DFT results

formula, symmetry, system, theory, K_0 [GPa], measured
Ta2Pt2SiGe, Pm, -, MACE-MPA-0 (machine-learned potential), 160, -
NpOs2Si2, "I4/mmm, #139", -, DFT (PBEsol), 194, -
Cu3Ag6In2, C2/m, on the lattice of Au3Ag6In2, r2SCAN meta-GGA, 60, -
TiRu2Ni, P4/mmm, -, MACE-MPA-0 (machine-learned potential), 199, -
Ni3O8, "R-3, #148", -, MACE-MPA-0 (machine-learned potential), 128, -
Cs2N3I, P4/mbm, -, DFT (PBEsol), 15, -
AsOF, P21, started as P21, PBEsol+D3(BJ), 23, -
Mg2C3, Pnnm, -, DFT (PBEsol), 94, "Mg2C3 (C2/m): bulk modulus 103 GPa (powder, X-ray diffraction in a diamond anvil cell)"